Q: What does DFT-PBEsol give for Ba2Cl2NNa in P-3m1?
A: The theoretical band gap is 1.2 eV.

Task: estimate the DFT-r2SCAN result for LaF3 in Pnma.
Answer: energy of formation -4.5 eV per atom
As measured, LaF3 (P-3c1) has a formation enthalpy of -1700 kJ/mol.

Task: estimate the DFT-r2SCAN result for BeCa2N4Sc2 in I4/mmm.
Answer: density 3.38 g/cm³, energy above competing phases 127 meV/atom and cohesive energy 5.39 eV/atom

Q: What does HSEsol give for Br5PtRb2 in P4/mmm?
A: The density is 4.57 g/cm³.

Task: estimate the PBE+D3 result for Cl4S in I-43m.
Answer: density 2.20 g/cm³

Q: What does an optimally tuned hybrid (PBE-based) give for BeLiO4P in I-4?
A: The theoretical excess of the least direct gap over the band gap, by the optimally tuned hybrid is 0.54 eV, the tuned share of exact exchange at short range is 37.5 % and the spread of the Wannier function that it's tuned on is 1.70 Å².

Q: What does r2SCAN+rVV10 give for K2ReCl6 in P4/mmm?
A: The theoretical band gap is 0.0 eV.

Q: What does DFT-HSE06 give for Fe2O5P in C2/c?
A: The largest atomic moment is 3.97 μB, the magnetisation is 0.00 T and the lead of parallel spins over the best other order is -61 meV per magnetic atom.
When Fe2O5P (Pnma) is measured, the ordered moment is 4.22 μB (for Fe, the larger of two iron sites, at 12.1 K).

Q: What does DFT-HSE06 give for CoO2H in R-3m?
A: The volume is 7 Å³ per atom.
As measured, CoO2H (P63/mmc) has a volume of 7.77 Å³/atom (diffraction).

Q: What does DFT-PBE give for Ag3NdTe3 in R-3 (non-spin-polarized)?
A: The energy of formation is -0.6 eV per atom.

Q: What does DFT-r2SCAN give for BF4Na in I-42m?
A: The electronic permittivity by r2SCAN is 1.76.

Q: What does DFT-PBE give for AsO3Sb in P213?
A: The net moment is 0.0 μB per atom.